Calculated properties

Formula	Symmetry	System	Functional	Remark	Cell volume per atom [Å³/atom]	measured
CuInSSe	I212121, no. 24	uniaxial [001] strain of -2.25%	CHGNet 0.3.0 (machine-learned potential)	-	23	-
Ba2TeBr2	R-3m, no. 166	-	r2SCAN+D3(BJ)	-	42	-
Sr3In4	Immm	-	vdW-DF3-opt2	doubtful: it relaxed to a cell whose proportions differ from the given one's by over 8%	32	-
ZrTiSe4	P-1	-	GFN1-xTB (tight binding)	-	21	ZrTiSe4 (P2/m): volume = 23.13 Å³/atom (diffraction)
anti-ThCr2Si2-type Gd2BiO2	-	uniaxial [001] strain of +0.5%	r²SCAN	-	21	-
Cs2MgI3Cl	Immm	-	HSE	-	42	-
NbVW	P3m1, no. 156	-	LAK	-	16	-
chalcopyrite zinc germanium arsenide	I-42d, no. 122	+1.2% (110) biaxial strain	PET-OMat-S (machine-learned potential)	-	24	unstrained ZnGeAs2 (I-42d): volume = 22.40 Å³/atom (diffraction)
ordered Sr0.5Ca0.5O2	C2, no. 5	-3% (001) biaxial strain	r2SCAN-L	-	13	-
Al5P2AsSb2	I-4m2, no. 119	-	DFT-LDA	-	24	-
Al2PN	P-4m2, no. 115	-	GGA-PBEsol	-	15	-
W2AuPd3	Pmm2, no. 25	-	r²SCAN	-	15	-
Ga4SiGeS2	I-4	-	vdW-DF2	-	25	-
ZnAl	R-3m	-	r2SCAN+D3(BJ)-ATM	-	15	-
monoclinic sodium azide	-	-	GGA-PBEsol	-	15	-
RbK2TlCl4	P2/m, no. 10	-	r²SCAN	-	33	-